At the EAM (force field) level, PdAuAg6 (P4/mmm) shows a shear modulus (Hill average) of 35.54 GPa, a Young's modulus (Hill average) of 96.46 GPa, an elastic constant C11 of 137.8 GPa, an elastic constant C12 of 99.63 GPa, an elastic constant C13 of 99.87 GPa and an elastic constant C33 of 137.8 GPa.
At the EAM (force field) level, B2 WMo (Pm-3m) shows a volume of 15.9 Å³/atom.
At the PBE+D3(BJ) level, LuTe (No. 187) shows a density of states within about 0.2 eV of the Fermi level of 0.986 states/eV per atom, a mean Fermi velocity of 3.792 10⁵ m/s and an energy relative to the rocksalt structure of -33.36 meV/atom.
According to revPBE, Mo2Re2ZnAl (Cm) (+3.6% biaxial strain in the (100) plane, other dimensions held) has a theoretical band gap of 0.00 eV.
According to HSEsol, ordered Ga0.75Al0.25P0.75Sb0.25 (No. 25) has a theoretical smallest direct gap of 1.424 eV.
According to DFT (PBEsol), O5Ta2 (No. 65) (P2/m before relaxation) has an energy relative to the Cmmm structure of 0.00 meV/atom.
According to revPBE, Al2CoNi2 (No. 139) has a density of states within about 0.2 eV of the Fermi level of 0.530 states/eV per atom.
At the PET-OMat-S (machine-learned potential) level, a freestanding sheet of CaSe2SnTe (remark: doubtful: it includes the strain energy of another functional's geometry) shows an energy of formation of -0.65 eV/atom.
At the r2SCAN meta-GGA level, ordered Hf0.5Zr0.5 (No. 187) (under biaxial strain of -1.5% in the (0001) plane) shows a lattice constant a of 3.169 Å, a lattice constant c of 5.147 Å, a density of 10.00 g/cm³, a mean distance to the nearest neighbour of 3.158 Å, a shortest distance from Zr to its first shell of neighbours of 3.158 Å and a longest distance from Zr to its first shell of neighbours of 3.169 Å.
At the DFT-LDA level, SnZnSSe (P-6m2) shows a theoretical smallest direct gap of 0.865 eV.
According to PBEsol+D3(BJ), wurtzite AlP (P63mc) (at 1 GPa) has a theoretical band gap of 1.84 eV. Experiment gives AlP (phase not stated) at ambient pressure a band gap of 2.45 eV (approximate).
At the PW91 level, a freestanding sheet of Mo2S6Ti (with the lattice vectors of TiSn2S6) shows a work function of 5.89 eV.
According to DFT (PBEsol), CsI (Fm-3m) (+1% biaxial strain in the (111) plane) has a lattice constant a of 7.649 Å, a density of 3.858 g/cm³, a mean distance to the nearest neighbour of 3.824 Å, a shortest distance from Cs to its first shell of neighbours of 3.824 Å, a longest distance from Cs to its first shell of neighbours of 3.824 Å and a strain normal to the (111) plane of -1.367 %. In experiments on unstrained CsI (Pm-3m), the density is 4.5 g/cm³ (Na-activated phosphor). In experiments on unstrained CsI (β, rock-salt, Fm-3m), a = 7.66 Å.
According to DFT-LDA, Ag2GaTe4V (No. 82) (+1% strain applied along the [001] axis) has a net moment of 0.25 μB/atom.
According to DFT (PBEsol), B2 YRh (Pm-3m) has a volume of 19.3 Å³/atom. Measurements on it find a volume of 19.77 Å³/atom (diffraction).
At the DFT (PBEsol) level, As8Li16OTa2 (No. 148) shows a density of 3.923 g/cm³, a mean distance to the nearest neighbour of 2.394 Å, a lattice constant a of 7.211 Å, a lattice constant c of 30.69 Å and a mean distance from the As site to its 8 nearest neighbours of 2.603 Å.